First-principles data

| formula | symmetry | method | result | expt. |
|---|---|---|---|---|
| BaPt2Sb2 | C2/m | r2SCAN+rVV10 | absorption of a small sphere in water (400 to 700 nm) 19 μm²/μm³; absorption of a small sphere in water (700 to 1350 nm) 7.3 μm²/μm³ | - |
| C3H2N2O3 | P21/c | r2SCAN+rVV10 | bulk over shear modulus 2.24; longitudinal sound speed 4.35 km/s; transverse sound speed 2.30 km/s; mean sound speed 2.57 km/s; Debye temperature 350 K; minimum lattice thermal conductivity 1.0 W/(m K) | - |
| Ag3TeSe2 | P21/m | r2SCAN+rVV10 | shear modulus 10.6 GPa; Young's modulus 29.4 GPa; Poisson ratio 0.38; density 6.94 g/cm³; hydrostatic bulk modulus 40.2 GPa; universal anisotropy index 1.6 | - |
| Na2YPuO4 | P2/m | r²SCAN | electron density of states mass 10 m_e; effective density of conduction states at 300 K 8.4e+20 per cm³; distance to the next conduction band of its spin 0.15 eV; hole mass 44 m_e; hole density of states mass 16 m_e; effective density of valence states at 300 K 1.6e+21 per cm³ | - |
| Ba3Cu6Ga5 | Immm | r²SCAN | interband ε2 (3 eV) 10; interband ε2 (5 eV) 5.5 | - |
| YPd2Cu | I4/mmm | r²SCAN | reflectance (450 nm) 47 %; reflectance (550 nm) 48 %; reflectance (633 nm) 46 %; reflectance (650 nm) 46 % | - |
| ZnIn2Ga | R3m | r²SCAN | plasma frequency 8.60 eV; rms Fermi velocity 13.2 ×10⁵ m/s; resistivity times mean free path 9.23 ×10⁻¹⁶ Ω m²; lowest plasma frequency 8.10 eV; highest plasma frequency 9.52 eV; resistivity times mean free path along best axis 7.89 ×10⁻¹⁶ Ω m² | - |
| CaFe3Al9 | C2/m | r²SCAN | net magnetic moment 0.39 μB/atom | - |
| Na2NiRh2Se6 | C2/m | r²SCAN | mean Bader charge (Na) 0.85 e; mean Bader charge (Ni) 0.57 e; mean Bader charge (Rh) 0.37 e; mean Bader charge (Se) -0.50 e | - |
| Rb2CrVS4 | C2/c | r2SCAN+rVV10 | energy above hull 104 meV/atom; cohesive energy 4.04 eV/atom; density 3.10 g/cm³ | - |
| BaLa4Ti4O15 | P3c1 | HSE06 | computed band gap 4.54 eV | BaLa4Ti4O15 (P-3c1): band gap 3.85 eV (powder, diffuse reflectance onset) |
| Na3La2NpSe6 | C2/m | r2SCAN+rVV10 | mean electron effective mass 0.59 m_e | - |
| CuAg8 | I4/mmm | r²SCAN | permittivity at 633 nm (ε1) -16; permittivity at 633 nm (ε2) 1.4 | - |
| Rb2Sc4O7 | P-31m | r²SCAN | bulk modulus 108 GPa | - |
| CaCu3O(PO4)3 | P21/m | r²SCAN | formation energy -1.82 eV/atom | - |
| Y6Rh2Sn | Immm | r²SCAN | interband ε2 (3 eV) 12; interband ε2 (5 eV) 6.5 | - |